Simulation summary

compound & space group & system & method & remark & result & expt. \\
\hline
Mn$_{2}$PBr & R3m, no. 160 & - & PBEsol & - & mean Fermi velocity ⟨v$_{F}$⟩ 2.167 10⁵ m/s; largest local magnetic moment (spin contribution) 3.410 μ_B & - \\
TiMoN$_{2}$ & P$\bar{3}$m1, no. 164 & - & r2SCAN+rVV10 & - & mean Fermi velocity ⟨v$_{F}$⟩ 3.984 10⁵ m/s & - \\
CsGe & Cmcm, no. 63 & - & TPSS & doubtful & mean Fermi velocity ⟨v$_{F}$⟩ 2.643 10⁵ m/s & - \\
NbP & P6$_{3}$/mmc, no. 194 & - & PBE & doubtful & mean Fermi velocity ⟨v$_{F}$⟩ 2.939 10⁵ m/s & - \\
AgPb$_{3}$ & Pm$\bar{3}$m, no. 221 & - & r2SCAN & doubtful & mean Fermi velocity ⟨v$_{F}$⟩ 5.523 10⁵ m/s & - \\
NiSi$_{2}$ & P$\bar{3}$m1, no. 164 & - & PBE & doubtful & mean Fermi velocity ⟨v$_{F}$⟩ 9.487 10⁵ m/s & - \\
HfN & P6$_{3}$/mmc, no. 194 & under 5 GPa & PBEsol & doubtful & mean Fermi velocity ⟨v$_{F}$⟩ 5.149 10⁵ m/s & - \\
NiGe$_{2}$ & P$\bar{3}$m1, no. 164 & - & PBEsol & doubtful & mean Fermi velocity ⟨v$_{F}$⟩ 8.867 10⁵ m/s & - \\
FeCo$_{2}$Si & Fm$\bar{3}$m, no. 225 & biaxial ε$_{∥}$ = -0.5%, (001) plane & PBE & - & mean Fermi velocity ⟨v$_{F}$⟩ 2.907 10⁵ m/s; largest local magnetic moment (spin contribution) 2.831 μ_B & unstrained FeCo2Si (L2_1 full Heusler, Fm-3m): ordered moment = 2.6 μB (for Fe, 300 K, XMCD at L2) \\
MnPdAsCl & P3m1, no. 156 & under 4 GPa & PBEsol & - & mean Fermi velocity ⟨v$_{F}$⟩ 2.861 10⁵ m/s; largest local magnetic moment (spin contribution) 2.942 μ_B & - \\
Mg2PdZn & P4/mmm & -0.5% uniaxial strain along [001] & PBEsol & doubtful & mean Fermi velocity ⟨v$_{F}$⟩ 9.809 10⁵ m/s & - \\
LiNi & Pm$\bar{3}$m, no. 221 & - & r2SCAN & doubtful & mean Fermi velocity ⟨v$_{F}$⟩ 4.429 10⁵ m/s & - \\
Co$_{2}$GaSn & P4/mmm, no. 123 & under 6 GPa & LDA & - & mean Fermi velocity ⟨v$_{F}$⟩ 4.363 10⁵ m/s; largest local magnetic moment (spin contribution) 0.701 μ_B & - \\
alpha-MnTe & P63/mmc & -3% biaxial strain in the (0001) plane, other dimensions held & LDA & - & mean Fermi velocity ⟨v$_{F}$⟩ 3.257 10⁵ m/s; largest local magnetic moment (spin contribution) 3.971 μ_B; strain-induced change in total energy 15.98 meV/atom; half-trace of the in-plane stress tensor (compression negative) -3.932 GPa & unstrained MnTe (NiAs type, P63/mmc): ordered moment = 5 μB (for Mn) \\
hcp Re & P63/mmc & - & r2SCAN & doubtful & mean Fermi velocity ⟨v$_{F}$⟩ 5.256 10⁵ m/s & - \\
CaAl2 & I4/mmm & on the lattice of CaCd2 & AM05 & - & mean Fermi velocity ⟨v$_{F}$⟩ 8.475 10⁵ m/s & - \\
hcp Ag & - & - & PBEsol & doubtful & mean Fermi velocity ⟨v$_{F}$⟩ 12.89 10⁵ m/s & - \\
GaBAsSb & R3m, no. 160 & under 1 GPa & RPBE & doubtful & mean Fermi velocity ⟨v$_{F}$⟩ 8.525 10⁵ m/s & - \\
CdPbAs$_{2}$ & P$\bar{4}$m2, no. 115 & under 2 GPa & PBEsol & - & mean Fermi velocity ⟨v$_{F}$⟩ 4.246 10⁵ m/s & - \\
ThPb & Pm$\bar{3}$m, no. 221 & - & r2SCAN+SOC & doubtful & mean Fermi velocity ⟨v$_{F}$⟩ 2.484 10⁵ m/s & - \\
ZrN & P6$_{3}$/mmc, no. 194 & under uniaxial strain of -1% in the [1$\bar{1}$00] direction & r2SCAN & doubtful & mean Fermi velocity ⟨v$_{F}$⟩ 4.665 10⁵ m/s & - \\
MnCoAlSi & F$\bar{4}$3m, no. 216 & under uniaxial strain of +0.75% in the [111] direction & vdW-DF-C09 & - & mean Fermi velocity ⟨v$_{F}$⟩ 3.062 10⁵ m/s; strain-induced change in total energy 0.698 meV/atom; uniaxial normal stress (compression negative) 2.447 GPa & - \\
BiAlPAs & Pmm2, no. 25 & under 0.5 GPa & PBEsol & - & mean Fermi velocity ⟨v$_{F}$⟩ 5.558 10⁵ m/s & - \\
2H-Au & - & - & LDA & - & mean Fermi velocity ⟨v$_{F}$⟩ 12.33 10⁵ m/s & - \\
Ge3C & P3m1 & +0.8% biaxial strain in the (0001) plane & LDA & doubtful & mean Fermi velocity ⟨v$_{F}$⟩ 4.316 10⁵ m/s & - \\
CuGa & P4/mmm, no. 123 & - & PBEsol & doubtful & mean Fermi velocity ⟨v$_{F}$⟩ 10.17 10⁵ m/s & - \\
Heusler TiCo2Sn & Fm-3m & at 4.5 GPa & PBE & - & mean Fermi velocity ⟨v$_{F}$⟩ 3.271 10⁵ m/s; largest local magnetic moment (spin contribution) 1.035 μ_B; polarization-averaged intraband plasma energy 2.705 eV; direction-averaged resistivity scaling figure of merit (ρ$_{0λ}$) 26.68 10⁻¹⁶ Ω m² & TiCo2Sn (Fm-3m) at ambient pressure: ordered moment = 1.03 μB (for Co, Moment per Co) \\
CaS3 & Pmm2 & - & PBE & - & mean Fermi velocity ⟨v$_{F}$⟩ 13.47 10⁵ m/s & - \\
AgIn & P3m1, no. 156 & uniaxially strained by +1.6% along [0001], zero transverse strain & SCAN & - & mean Fermi velocity ⟨v$_{F}$⟩ 9.713 10⁵ m/s; strain-induced change in total energy 1.280 meV/atom; uniaxial normal stress (compression negative) 1.527 GPa & - \\
B2 IrAl & - & - & WC & - & mean Fermi velocity ⟨v$_{F}$⟩ 3.902 10⁵ m/s & - \\
MoSiC2 & P3m1 & - & r2SCAN & - & mean Fermi velocity ⟨v$_{F}$⟩ 3.632 10⁵ m/s & - \\
V$_{2}$MoRu & Fm$\bar{3}$m, no. 225 & under 6 GPa & WC & doubtful & mean Fermi velocity ⟨v$_{F}$⟩ 3.175 10⁵ m/s & - \\